With our DFT code (LDA), we obtain for the silicon face of cubic (3C) SiC(111) with hydrogen on two thirds of the sites and NH2 on the rest a reaction energy for surface grafting of -0.158 eV per site and a surface electron affinity of 3.62 eV.
Calculations on Heusler SnMnPd2 with r2SCAN yield a volume of 16.3 Å³ per atom. Measurements on it find a volume of 16.25 Å³/atom (diffraction).
With optB86b-vdW, we obtain for Sc2CBr2 in R-3m, rhombohedral a volume of 19.8 Å³ per atom.
Calculations on palmierite-type Ba3P2O8 with DD-r2SCANH with spin-orbit coupling yield a calculated band gap of 8.80 eV.
With VASP (PBE, rigid bands), we obtain for the H/Si4/Br stack compressed by 1.5% at a 2D hole density p_s = 2×10¹³ cm⁻² a bandgap Stark shift of -89 meV and a capacitive effective thickness of 1.77 nm.
Calculations on the NiBeF6 (001) surface in P-1, triclinic with r2SCAN+rVV10 yield an ionisation energy I at the semilocal level of 10.38 eV and a semilocal EA of 9.13 eV.
With r2SCAN+rVV10, we obtain for SnF4 in Fdd2, orthorhombic a magnetic moment per atom of 0.00 Bohr magnetons per atom.
Calculations on ZnTe, doped with 10^18 cm⁻³ P, grown at 500 °C with anion share 0.6 with VASP (PBEsol with hybrid band edges) yield a log10 of the free hole concentration p in cm⁻³ of 17.87, an acceptor ionisation energy of 0.0447 eV, a decimal logarithm of the compensation charge density in cm⁻³ of 13.03 and a supersaturation (μ − μ_sat) of 0.197 eV.
Calculations on a cubic AlN crystal with 10^15 magnesium atoms per cubic centimeter, grown at a temperature of 1100 °C and an anion share of 1 with our DFT code (r2SCAN) yield an E_F at 300 K of 0.342 eV and a supersaturation (μ − μ_sat) of -1.68 eV.
With the Hubbard-I limit (on PBEsol, with multiplets scaled to measurement), we obtain for rhombohedral HoOF a valence of the f ion in the Hubbard-I limit of 3 and an energy to transfer an electron from the valence band to the f shell (Hubbard-I) of 6.5 eV.
Calculations on Y2CI2 in P-3m1, trigonal with HSE06 yield a volume of 29.0 Å³ per atom.
Calculations on the Po (100) surface in Pm-3m, cubic with r2SCAN+rVV10 yield a surface energy per unit area of 0.34 J m⁻².